Compound  Symmetry  System  observed  Theory  Average volume per atom [Å^3/atom]
Ni3TeO6  R3  -  volume 10.37 Å³/atom (292 K, diffraction)  PBEsol  10.2
Pt$_7$Si$_4$  Imm2  -  -  PBEsol  14.5
Sr$_2$NbSnO$_6$  P4/mmm  -  -  CHGNet 0.3.0 (machine-learned potential)  13.8
SnSi$_3$C$_4$  P3m1  -  -  PET-MAD-S 1.6 (machine-learned potential)  11.8
Ru3Co  P-6m2  -  -  PBEsol  12.7
Mn$_2$Cu$_2$GeSb  Pmm2  ε$_{biax}$ = -1% in the (100) plane  -  PBEsol  14.5
Nb$_3$W$_3$C$_2$N$_4$  Cm  -  -  SevenNet-0 (machine-learned potential)  10.8
tetragonal barium metatitanate  -  -  volume 12.86 Å³/atom (diffraction)  SevenNet-l3i5 (machine-learned potential)  13.5
ordered Ba0.5Sr0.5HfO3  P4/mmm  (001) biaxial strain, ε = +0.8%  -  PBE  14.8
W$_4$Se$_3$Te$_5$  Pm  ε$_{biax}$ = +1.5% in the (001) plane  -  PBE+D3(BJ)  23.4
SnGeO2  Cmc21  -  -  LDA  15.2
RbLiF2  C2/c  -  volume 15.92 Å³/atom (diffraction)  PBEsol  15.5
La$_2$WO$_6$  I-42m  ε$_{biax}$ = -2% in the (001) plane  unstrained La2WO6 (Pmn21): volume 15.04 Å³/atom (298 K, diffraction)  PBE  16.6
Ti$_3$W$_2$VN$_6$  Amm2  -  -  PBE  9.6
HfSi$_3$C$_4$  P3m1  P = 20 GPa  -  GFN1-xTB (tight binding)  11.4
Cr$_5$P$_4$I$_4$  P3m1  -  -  PBEsol  20.7
BAl$_3$Sb$_4$  Amm2  -  -  PBEsol  26.3
Pd$_5$AuSn$_2$  Amm2  P = 4 GPa  -  PBEsol  15.7
BaLaFe$_2$O$_6$  Fm-3m  -  -  PBEsol  11.4
Na$_3$Nd$_3$CoP$_4$  P6$_3$mc  -  -  PBE  22.6
fluorite PrO$_2$  Fm-3m  -  volume 13.08 Å³/atom (diffraction)  r²SCAN  13.2
CaMn2PAs  P3m1  at 4 GPa  -  MACE-MPA-0 (machine-learned potential)  17.1
TaSiC$_2$  P6$_3$mc  P = 6 GPa  -  r²SCAN  11.9
palladium ditelluride (PdTe$_2$)  P-3m1  -  volume 23.90 Å³/atom (113 K, diffraction)  r2SCAN+rVV10  24.6
Si$_3$CO$_8$  C2/m  -  -  PBE  8.0
CuIn$_2$Se$_3$Br  P1  ε_[100] = +1%, uniaxial  -  MACE-MPA-0 (machine-learned potential)  29.2
GeSi$_5$  I-4m2  P = 1 GPa  -  PET-OMAD-S (machine-learned potential)  20.2
PbCd6S7  R3m  -  -  PET-OMat-S (machine-learned potential)  27.4
SnSiO$_4$  Cmmm  ε$_{biax}$ = +1% in the (001) plane  -  CHGNet 0.3.0 (machine-learned potential)  10.3
TaWTe4  P-6m2  -  -  LDA  24.4
In$_2$NBr  R3m  P = 2 GPa  -  MACE-MPA-0 (machine-learned potential)  23.9
C14 ScFe$_2$  P6$_3$/mmc  ε$_{biax}$ = -3% in the (10-10) plane  unstrained ScFe2 (Fd-3m): volume 14.53 Å³/atom (diffraction)  PBEsol  12.8